Simulation summary

PET-OMat-S+D3(BJ) (machine-learned potential) predicts that TlGaS2 [P-6m2] has a heat of formation of -0.41 eV per atom.

When unstrained Na3SbSe4 (I-43m) is measured, the volume is 26.38 Å³/atom (diffraction). PBEsol predicts that cubic Na₃SbSe₄ [I4̄3m] ((001) biaxial strain, ε = +1%) has a volume of 25.7 Å^3/atom.

PBE predicts that monoclinic NiBi₂ [C2/m] ((001) biaxial strain, ε = -1.6%) has a volume of 24.0 Å^3/atom.

PBEsol gives a sheet of Hf2Sn2TeS3Se4 (+1% biaxial strain in its plane) a workfunction of 5.99 eV.